With DFT (r2SCAN), we obtain for U2O2Te in I4/mmm a calculated band gap of 0.00 eV.
With r2SCAN+U, we obtain for layered LiCrO2 a calculated band gap of 3.45 eV.
Calculations on V3MoS8 in Cm with r2SCAN+rVV10 yield a calculated band gap of 0.00 eV.
Calculations on bütschliite K2Ca(CO3)2 with DFT (r2SCAN) yield a calculated band gap of 5.14 eV.
Calculations on Dy2O2(CN2) in P-3m1 with DFT (r2SCAN) (remark: 4f levels left out) yield a calculated band gap of 4.34 eV.
Calculations on AuF4 in Fdd2 with DFT (r2SCAN) yield a calculated band gap of 0.64 eV.
Calculations on MgZrN2 in R-3m with DFT (r2SCAN) yield a calculated band gap of 1.45 eV.
Calculations on MoO3 in P4/nmm with DFT (r2SCAN) yield a calculated band gap of 0.12 eV. As measured, MoO3 (orthorhombic alpha-MoO3, Pnma) has a band gap of 3.2 eV.
With DFT (r2SCAN), we obtain for HfO(SO4) in Pnma a calculated band gap of 4.82 eV.
Calculations on CaAu4Sb2 in Pnma with DFT (r2SCAN) yield a calculated band gap of 0.00 eV.
Calculations on Tl2(C2H2O4)(C2O4) in P2_1/c with r2SCAN+rVV10 yield a calculated band gap of 3.11 eV.
With DFT (r2SCAN), we obtain for KLiS in P4/nmm a calculated band gap of 3.74 eV.
Calculations on MgTiN2 in Pnma with DFT (r2SCAN) yield a calculated band gap of 0.93 eV.
With r2SCAN+U, we obtain for Ca2NiRuO6 in C2/m a calculated band gap of 0.00 eV.
With DFT (r2SCAN), we obtain for LiBr·H2O in Cmcm a calculated band gap of 5.13 eV.
With DFT (r2SCAN), we obtain for hexagonal Na3P in P6_3/mmc a calculated band gap of 0.98 eV.